First-principles data

Q: What does LDA give for MoAu3 (Fm-3m) (remark: not the ground state)?
A: The cell volume per atom is 16.2 A^3/atom.

Q: What does PBEsol give for cubic zinc sulfide (+1.5% uniaxial strain parallel to [001])?
A: The cell volume per atom is 19.3 A^3/atom.
Experimentally, unstrained ZnS (F-43m) has a volume of 20.51 Å³/atom (diffraction).

Q: What does LDA give for bcc barium?
A: The ν_VRH is 0.233.
When it is measured, the Poisson's ratio is 0.28 (bcc, polycrystal, derived from measured elastic moduli).

Q: What does r2SCAN give for L12 YIn3 (at a pressure of 4 GPa) (remark: doubtful)?
A: The average Fermi velocity is 7.126 10⁵ m/s.